DFT results

With DFT-r2SCAN, we obtain for tetragonal YNi₂B₂C (I4/mmm) a mean atomic volume of 10.7 Å^3/atom.

With DFT (LDA), we obtain for tetragonal HgAl₂S₄ (I4̄) a mean atomic volume of 21.3 Å^3/atom. Experiment gives it a volume of 22.07 Å³/atom (diffraction).

With DFT-PBE, we obtain for rock-salt HfN (Fm-3m) a mean atomic volume of 11.8 Å^3/atom. Experiment gives it a volume of 11.53 Å³/atom (diffraction).

With DFT-PBEsol, we obtain for NaCl (under uniaxial strain of +1.6% in the [110] direction) a mean atomic volume of 22.0 Å^3/atom. In experiments on unstrained NaCl (Fm-3m), the volume is 22.43 Å³/atom (298 K, diffraction).